Computed values

We ran r2SCAN on L21 Co2MnSn and found that its zero point swelling is 0.51 % of volume, its volume at 300 K is 13.33 Å³/atom, its density at 300 K is 9.08 g/cm³, its static bulk modulus is 167 GPa, its bulk modulus at 0 K is 162 GPa and its bulk modulus at 300 K is 157 GPa. When Co2MnSn (Fm-3m) is measured, the volume is 13.57 Å³/atom (diffraction).